## α-SnSe in Pnma, +1.5% uniaxial strain along [001]
r2SCAN+rVV10 results
harmonic mean of the directional hole effective masses: 0.335 mₑ
strain energy E$_{s}$: 0.307 meV/atom
uniaxial normal stress (compression negative): 0.258 GPa
measured: unstrained SnSe (orthorhombic Pnma (layered, black-phosphorus-like)): hole mass = 0.2 m_e (Shubnikov-de Haas oscillations)

## AgCu$_{2}$PS$_{4}$ in I$\bar{4}$2m
DFT-PBEsol results
remark: doubtful
harmonic mean of the directional hole effective masses: 0.634 mₑ